First-principles data

According to r2SCAN meta-GGA, SrSc$_2$S$_4$ (Pnma) has a thermal expansion at 300 K (a) of 13.2 ppm/K, a thermal expansion at 300 K (b) of 11.1 ppm/K and a thermal expansion at 300 K (c) of 9.5 ppm/K. According to r2SCAN meta-GGA, defect chalcopyrite MnGa$_2$Se$_4$ has a thermal expansion at 300 K (a) of 10.2 ppm/K, a thermal expansion at 300 K (b) of 10.2 ppm/K and a thermal expansion at 300 K (c) of 4.6 ppm/K. At the r2SCAN meta-GGA level, C-type Lu$_2$Si$_2$O$_7$ shows a thermal expansion at 300 K (a) of 2.9 ppm/K, a thermal expansion at 300 K (b) of 2.9 ppm/K and a thermal expansion at 300 K (c) of 0.2 ppm/K. Experimentally, it has a linear thermal expansion coefficient of 5.4 10⁻⁶/K (polycrystal, 295 to 1523 K, dilatometry up to 1250 °C). According to r2SCAN meta-GGA, CaGe(PO$_4$)$_2$ (C2/c) has a thermal expansion at 300 K (a) of 15.7 ppm/K, a thermal expansion at 300 K (b) of 3.7 ppm/K and a thermal expansion at 300 K (c) of 10.5 ppm/K. According to r2SCAN meta-GGA, Zr$_2$InN MAX phase has a thermal expansion at 300 K (a) of 9.6 ppm/K, a thermal expansion at 300 K (b) of 9.6 ppm/K and a thermal expansion at 300 K (c) of 5.3 ppm/K. According to r2SCAN meta-GGA, strontium sulfoapatite (Sr$_{10}$(PO$_4$)$_6$S) has a thermal expansion at 300 K (a) of 11.7 ppm/K, a thermal expansion at 300 K (b) of 11.7 ppm/K and a thermal expansion at 300 K (c) of 11.4 ppm/K. According to r²SCAN+rVV10, kawazulite (Bi$_2$Te$_2$Se) has a thermal expansion at 300 K (a) of 13.4 ppm/K, a thermal expansion at 300 K (b) of 13.4 ppm/K and a thermal expansion at 300 K (c) of 13.1 ppm/K. At the r2SCAN meta-GGA level, β-MnB shows a thermal expansion at 300 K (a) of 8.7 ppm/K, a thermal expansion at 300 K (b) of 5.1 ppm/K and a thermal expansion at 300 K (c) of 7.4 ppm/K. According to r2SCAN meta-GGA, Bi$_2$(SeO$_3$)$_2$(SeO$_4$) (C2/c) has a thermal expansion at 300 K (a) of 14.0 ppm/K, a thermal expansion at 300 K (b) of 10.1 ppm/K and a thermal expansion at 300 K (c) of 12.7 ppm/K. At the r2SCAN meta-GGA level, YScO3 (Pnma) shows a thermal expansion at 300 K (a) of 7.0 ppm/K, a thermal expansion at 300 K (b) of 2.4 ppm/K and a thermal expansion at 300 K (c) of 12.5 ppm/K. At the r²SCAN+rVV10 level, MoSeS (P$\bar{3}$m1) shows a thermal expansion at 300 K (a) of 6.6 ppm/K, a thermal expansion at 300 K (b) of 6.6 ppm/K and a thermal expansion at 300 K (c) of 7.8 ppm/K. At the r2SCAN meta-GGA level, SrAg$_2$Si$_2$ (I4/mmm) shows a thermal expansion at 300 K (a) of 22.0 ppm/K, a thermal expansion at 300 K (b) of 22.0 ppm/K and a thermal expansion at 300 K (c) of 6.5 ppm/K. According to r2SCAN meta-GGA, BaNb$_7$O$_9$ (P4/mmm) has a thermal expansion at 300 K (a) of 5.7 ppm/K, a thermal expansion at 300 K (b) of 5.7 ppm/K and a thermal expansion at 300 K (c) of 7.3 ppm/K. At the r2SCAN meta-GGA level, BaLa$_2$O$_4$ (Pnma) shows a thermal expansion at 300 K (a) of 19.8 ppm/K, a thermal expansion at 300 K (b) of 8.4 ppm/K and a thermal expansion at 300 K (c) of 9.6 ppm/K. At the r2SCAN meta-GGA level, Hf$_5$Te$_4$ (I4/m) shows a thermal expansion at 300 K (a) of 9.9 ppm/K, a thermal expansion at 300 K (b) of 9.9 ppm/K and a thermal expansion at 300 K (c) of 13.2 ppm/K. At the r2SCAN meta-GGA level, CaZn5 (P6/mmm) shows a thermal expansion at 300 K (a) of 24.0 ppm/K, a thermal expansion at 300 K (b) of 24.0 ppm/K and a thermal expansion at 300 K (c) of 16.0 ppm/K.